DFT results

Task: estimate the DFT (PBEsol) result for wurtz-stannite CdCu$_2$SiS$_4$ (remark: without LO-TO splitting).
Answer: highest zone-center phonon 512 cm⁻¹

Task: estimate the AFQMC result for rhombohedral KIBr$_2$ (R$\bar{3}$m, #166).
Answer: cohesive energy 2.232 eV/atom

Task: estimate the PET-MAD-S 1.6+D3(BJ) (machine-learned potential) result for orthorhombic Be$_4$Te$_3$Se (Amm2, #38) (remark: without LO-TO splitting).
Answer: highest zone-center phonon 525 cm⁻¹

Task: estimate the r2SCAN meta-GGA result for tetragonal NbPt (P4/nmm, #129).
Answer: resistivity times mean free path, ρλ (in the basal plane) 7.978 10⁻¹⁶ Ω m² and resistivity times mean free path, ρλ (along c) 14.15 10⁻¹⁶ Ω m²

Task: estimate the DFT-LDA result for orthorhombic K$_4$Be$_4$AsP$_3$ (Imm2, #44).
Answer: hole mass (harmonic mean over directions) 0.395 m_e

Q: What does DFT (PBEsol) give for tetragonal La$_2$CaAl (P4mm, #99) (remark: doubtful)?
A: The density of states within about 0.2 eV of the Fermi level is 1.088 states/eV per atom.

Q: What does r2SCAN meta-GGA give for tetragonal Ca$_2$MgNAs (P4/mmm, #123) (at the lattice parameters of Ca$_2$MgNSb)?
A: The mean distance to the nearest neighbour is 2.496 Å and the mean distance from the As site to its 12 nearest neighbours is 3.334 Å.

Task: estimate the rVV10 result for monoclinic TiZrS$_4$ (Cm, #8).
Answer: lattice constant a 6.209 Å, lattice constant b 3.586 Å, lattice constant c 11.70 Å, density 3.409 g/cm³, mean distance to the nearest neighbour 2.500 Å and mean distance from Zr to its 6 nearest neighbours 2.564 Å

Q: What does r2SCAN meta-GGA give for cubic BAsO$_4$ (boron arsenate) (F$\bar{4}$3m, #216) (at the lattice parameters of BNbO$_4$) (remark: doubtful: two programs disagree under PBEsol)?
A: The lowest optical phonon at the zone centre (negative if imaginary) is 46.71 cm⁻¹.

Task: estimate the vdW-DF2 result for rhombohedral SrZnO$_2$ (strontium zinc oxide) (R$\bar{3}$m, #166).
Answer: formation energy -2.2 eV per atom

Task: estimate the HSE06 hybrid DFT result for monoclinic Mg$_2$PbSnTe$_4$ (P2/m, #10).
Answer: calculated band gap 0.2 eV

Q: What does HSE06+BSE give for tetragonal CuAgB$_2$S$_4$ (I$\bar{4}$, #82)?
A: The refractive index at 589 nm with excitons is 2.868.

Task: estimate the TASK result for P (R-3m) (at 4 GPa).
Answer: calculated band gap 1.3 eV
Experiment gives P (black phosphorus (orthorhombic), Cmce) at ambient pressure a band gap of 0.33 eV (4.4 K, scanning tunneling spectroscopy).

Task: estimate the DFT (PBEsol) result for tetragonal NiCu$_2$Zn (P4/mmm, #123).
Answer: volume 11 Å³ per atom
Experimentally, it has a volume of 12.01 Å³/atom (diffraction).

Task: estimate the r2SCAN meta-GGA result for BeMg4S5 (I-4m2) (remark: without LO-TO splitting).
Answer: highest zone-center phonon 539 cm⁻¹

Task: estimate the DFT (PBEsol) result for TaAu (Pmmn).
Answer: calculated band gap 0.0 eV

Q: What does HLE16 give for orthorhombic Al$_4$GaN$_5$ (Immm, #71) (-1.2% (001) biaxial strain)?
A: The mean electronic relative permittivity is 5.188 and the long-wavelength refractive index (mean over directions) is 2.278.

Q: What does PET-OMat-S (machine-learned potential) give for TiCoS2 (P-31m)?
A: The shear modulus (Hill average) is 32.15 GPa, the Young's modulus (Hill average) is 87.32 GPa, the highest zone-centre vibration of the computed cell is 367.7 cm⁻¹, the Poisson's ratio (Hill average) is 0.358, the longitudinal speed of sound in a polycrystal is 5.498 km/s and the transverse speed of sound in a polycrystal is 2.586 km/s.

Task: estimate the r2SCAN+D3(BJ) result for Hf3Te2 (I4/mmm).
Answer: volume 25 Å³ per atom

Q: What does BLYP give for MgSO4 (I-4)?
A: The lowest optical phonon at the zone centre (negative if imaginary) is 88.72 cm⁻¹.

Q: What does r2SCAN meta-GGA give for orthorhombic VSiC$_2$ (Pmn2$_1$, #31) (at the lattice parameters of WSiC$_2$)?
A: The mean distance to the nearest neighbour is 1.925 Å and the mean distance from the V site to its 4 nearest neighbours is 2.010 Å.

Task: estimate the HSE06 hybrid DFT result for BaIrGeO6 (P312) (remark: not the ground state; doubtful).
Answer: calculated band gap 1.1 eV

Task: estimate the HSE06 hybrid DFT result for KLaTl2I6 (R3).
Answer: calculated smallest direct gap 3.968 eV

Task: estimate the HSE06 hybrid DFT result for monoclinic HfSn$_2$Se$_6$ (C2/m, #12) (at the lattice parameters of TiSn$_2$Se$_6$).
Answer: calculated smallest direct gap 1.192 eV

Task: estimate the SevenNet-l3i5+D3(BJ) (machine-learned potential) result for rhombohedral ZnHgSn$_2$O$_6$ (R3, #146).
Answer: lowest optical phonon at the zone centre (negative if imaginary) 66.46 cm⁻¹

Q: What does HSE06 hybrid DFT give for tetragonal IrCuAl$_4$ (P4/mcc, #124)?
A: The density of states within about 0.4 eV of the Fermi level is 0.321 states/eV per atom.

Q: What does PET-OMat-S+D3(BJ) (machine-learned potential) give for orthorhombic Al$_3$B$_2$As$_5$ (Imm2, #44)?
A: The elastic Debye temperature is 454.8 K.

Task: estimate the SCAN+rVV10 result for wurtzite beryllium telluride (+1.2% (0001) biaxial strain).
Answer: volume 23 Å³ per atom

Task: estimate the DFT-LDA result for Ta4Nb4MnFe (Cmmm) (remark: doubtful: it includes the strain energy of another functional's geometry).
Answer: energy of mixing from Ta2Nb2Mn and Ta2Nb2Fe in the I4/mmm structure -7.379 meV/atom

Task: estimate the r2SCAN meta-GGA result for tetragonal LaIrAl$_6$ (P4/mmm, #123).
Answer: bulk modulus 97 GPa

Task: estimate the DFT (PBEsol) result for Zr2AlSi2 (Immm).
Answer: lowest optical phonon at the zone centre (negative if imaginary) 131.3 cm⁻¹, electron-phonon coupling constant λ 0.346 and electrons' mean free path at 300 K 7.761 nm

Q: What does HSE06 hybrid DFT give for trigonal BaZnO$_2$ (barium zincate) (P3$_1$21, #152) (-1.2% [0001] uniaxial strain)?
A: The calculated band gap is 4.0 eV.